Computed values

α-Si3N4
functional: PET-OMAD-S (machine-learned potential)
bulk modulus B_0: 218 GPa
expt.: bulk modulus 248 GPa (α, polycrystal)

SrTiO3 (Pm-3m), on the lattice of SrZrO3
functional: PET-MAD-S 1.6 (machine-learned potential)
bulk modulus B_0: 79 GPa
expt.: unstrained SrTiO3 (perovskite, cubic, Pm-3m): bulk modulus 174.1 GPa (298 K, adiabatic, from single-crystal elastic constants, ultrasonic pulse)

L12 LuGa3
functional: BLYP
bulk modulus B_0: 52 GPa

YTiO3 (Pm-3m)
functional: PBE
bulk modulus B_0: 188 GPa
expt.: YTiO3 (orthorhombic perovskite (GdFeO3 type), Pnma): bulk modulus 163 GPa (295 K, synchrotron powder XRD in diamond-anvil cell)